First-principles data

vdW-DF-C09 gives LaZrAgN [Cmcm, No. 63] ((100) in-plane biaxial strain of -2%) a density of electronic states g(E) within roughly 0.2 eV on either side of the Fermi level of 0.667 states/eV per atom.
CHGNet 0.3.0+D3(BJ) (machine-learned potential) predicts that GeF4 [C2/c] has a mean atomic volume of 15.3 Å³/atom. Experimentally, GeF4 (I-43m) has a volume of 16.50 Å³/atom (diffraction).
HSE06@PBE gives ZrSnSe<sub>2</sub>S<sub>2</sub> [P-4, No. 81] (external pressure of 6 GPa) a calculated energy gap of 1.68 eV.
PBEsol+DMFT predicts that V<sub>3</sub>GaC [Pm-3m, No. 221] has a maximum PM-phase persistent d-shell moment of 0.508 μ_B, a largest equal-time local magnetic moment of any d shell of 1.900 μ_B and a quasiparticle mass renormalisation of 1.496.
SevenNet-0 (machine-learned potential) predicts that Ba<sub>2</sub>SrZr<sub>2</sub>SnO<sub>9</sub> [P-3m1, No. 164] has a minimum optical phonon frequency ω<sub>min</sub> at the Γ point (imaginary modes negative) of -78.12 cm-1.
PBEsol gives ScZrTaO<sub>6</sub> [P-31c, No. 163] an electron effective mass of 1.28 m_0.
MS0 predicts that ordered K<sub>0.6</sub>Na<sub>0.4</sub>Br [I4/mmm, No. 139] (same cell size and shape as K<sub>3</sub>In<sub>2</sub>Br<sub>5</sub>) has an electron effective mass of 0.42 m_0.
MACE-MPA-0 (machine-learned potential) predicts that Mg<sub>2</sub>SnTe<sub>3</sub> [P-3m1, No. 164] has a minimum optical phonon frequency ω<sub>min</sub> at the Γ point (imaginary modes negative) of 48.97 cm-1.
HISS gives BaFeCoP2 [C2] a calculated energy gap of 0.00 eV.
SCAN+rVV10 gives GeSb4Se7 [P-3m1] (+1.5% uniaxial strain along [1-100], other dimensions held) a strain energy per atom of 1.644 meV atom⁻¹ and a uniaxial normal stress (compression negative) of 1.436 GPa.
MACE-MPA-0 (machine-learned potential) gives WAu5Pd2 [Fmmm] a minimum optical phonon frequency ω<sub>min</sub> at the Γ point (imaginary modes negative) of 40.91 cm-1.
MACE-MPA-0 (machine-learned potential) gives SrSnSe2 [P4/mmm] an enthalpy of formation of -1.25 eV per atom.